First-principles data

Measurements on TaC (Fm-3m) find a volume of 11.04 Å³/atom (diffraction). HSE06 hybrid DFT predicts that TaC [P-62m] has a cell volume per atom of 12.0 Å^3/atom.

BEEF-vdW gives PtRh [No. 166] a cell volume per atom of 15.1 Å^3/atom.

As measured, CdTe (F-43m) has a volume of 34.01 Å³/atom (diffraction). DFT (PBEsol) predicts that CdTe has a cell volume per atom of 34.2 Å^3/atom.

DFT-LDA gives Cd2HgS2Te [Imm2] (+3% biaxial strain in the (010) plane) a cell volume per atom of 28.1 Å^3/atom.